Computed values

compound	space group	theory	result	measured
BaTl2Cl4	I-42d	r²SCAN+rVV10	density 5.56 g/cm³; energy above competing phases 18 meV/atom; cohesive energy 3.71 eV/atom	-
Sr3B4O6F6	C2	DFT-HSE06	net magnetic moment 0.00 μB per atom	-
Ca3SiN	Pm-3m	DFT-r2SCAN	volume 21.9 Å³ per atom	-
AlTlCs2F6	Fm-3m	DFT-HSE06	formation energy -3.06 eV per atom	-
Be3Zr2Si	P-6m2	DFT-r2SCAN	shear modulus 106 GPa; Young's modulus 253 GPa	-
Eu2Si4N7	F-43m	DFT-PBE	computed band gap 0.00 eV	-
MnPO3F	P63mc	r²SCAN+rVV10	net magnetic moment 0.00 μB per atom	-
SnLi5	F-43m	DFT-r2SCAN	net magnetic moment 0.17 μB per atom	-
silver tin diselenide (AgSnSe2)	R-3m	DFT-r2SCAN	bulk modulus 67 GPa	-
Ho4B2O9	C2	DFT-PBE	formation energy -3.25 eV per atom	-
AgAsS2	P21/c	DFT-PBE	volume 23.0 Å³ per atom	AgAsS2 (R-3): volume = 21.44 Å³/atom (diffraction)
V3LiO6	Cm	DFT-r2SCAN	computed band gap 0.18 eV	-